Calculated properties

Within r2SCAN meta-GGA, KGaGeSe₃ (space group Cmcm) is found to have a r2SCAN gap without the coupling of 0.58 eV.

SrZnSb (space group C2/m) was studied in r2SCAN meta-GGA, where its r2SCAN gap without the coupling equals 0.57 eV.

Within r2SCAN meta-GGA, Cu₄HfS₄ (space group I4̄2m) is found to have a r2SCAN gap without the coupling of 1.97 eV.

BiIn₂AlS₆ (space group C2/c) was studied in r2SCAN meta-GGA, where its r2SCAN gap without the coupling equals 1.68 eV.

Within r2SCAN meta-GGA, C11H15N5OS2 (space group P-1) is found to have a r2SCAN gap without the coupling of 3.65 eV.

C4H3Cl4O4Rb (space group P-1) was studied in r2SCAN meta-GGA, where its r2SCAN gap without the coupling equals 4.48 eV.

Within r2SCAN meta-GGA, RbLiGeBr4 (space group P21/m) is found to have a r2SCAN gap without the coupling of 3.01 eV.

Cs₄AuICl₂ (space group I4/mmm) was studied in r2SCAN meta-GGA, where its r2SCAN gap without the coupling equals 3.69 eV.

C11H18Cl3N2NbO2 (space group P-1) was studied in r2SCAN meta-GGA, where its r2SCAN gap without the coupling equals 1.46 eV.

Within r2SCAN meta-GGA, Rb6AtCl5 (space group C2/m) is found to have a r2SCAN gap without the coupling of 4.50 eV.

Within r2SCAN meta-GGA, CdO (space group I4/mcm) is found to have a r2SCAN gap without the coupling of 0.10 eV. In the lab, CdO (Fm-3m) shows an optical gap of 2.1 eV (mostly optical gaps, may exceed electronic gap).

Within r2SCAN meta-GGA, TlAg₃S₂ (space group Pbcn) is found to have a r2SCAN gap without the coupling of 0.99 eV.

Within r2SCAN meta-GGA, CaB₃O₄(OH)₃·H₂O (space group P2₁/c) is found to have a r2SCAN gap without the coupling of 6.39 eV.

CsInP (space group C2/m) was studied in r2SCAN meta-GGA, where its r2SCAN gap without the coupling equals 0.91 eV.

Rb₃BaMg₂Cl₉ (space group P3̄m1) was studied in r2SCAN meta-GGA, where its r2SCAN gap without the coupling equals 5.33 eV.

Within r2SCAN meta-GGA, RbBi(SeO₄)₂ (space group R3̄) is found to have a r2SCAN gap without the coupling of 3.83 eV.

KAgSc₂Br₈ (space group P2/m) was studied in r2SCAN meta-GGA, where its r2SCAN gap without the coupling equals 2.17 eV.

Within r2SCAN meta-GGA, FeP4 (space group P21/c) is found to have a r2SCAN gap without the coupling of 0.60 eV. When FeP4 (monoclinic, P21/c) is measured, the band gap is 0.32 eV (300 K, thermal gap, twice the resistivity activation energy, resistivity vs temperature).

Within r2SCAN meta-GGA, CdZnS2 (space group Pmc21) is found to have a r2SCAN gap without the coupling of 2.01 eV.

Within r2SCAN meta-GGA, NbO₂F (space group Imma) is found to have a r2SCAN gap without the coupling of 2.53 eV. As measured, NbO2F (alloy, Pm-3m) has a band gap of 3.1 eV (diffuse reflectance).

ordered Cs₀.₅K₀.₅TlBr₂ (space group P2/m) was studied in r2SCAN meta-GGA, where its r2SCAN gap without the coupling equals 3.34 eV.

Within r2SCAN meta-GGA, α-HC(NH₂)₂SnI₃ (space group Amm2) is found to have a r2SCAN gap without the coupling of 0.82 eV.

SnGe₂As₃ (space group C2/m) was studied in r2SCAN meta-GGA, where its r2SCAN gap without the coupling equals 0.28 eV.

Within r2SCAN meta-GGA, TlTiWO5F (space group Ima2) is found to have a r2SCAN gap without the coupling of 3.39 eV.